compound; symmetry; system; functional; volume [Å³/atom]; experiment
GaAsSe4; P-42c; -; r²SCAN+D3(BJ); 28.7; -
zinc-blende GaN; F-43m; -3% uniaxial strain along [111]; LDA; 11.0; unstrained GaN (P63mc): volume 11.52 Å³/atom (diffraction)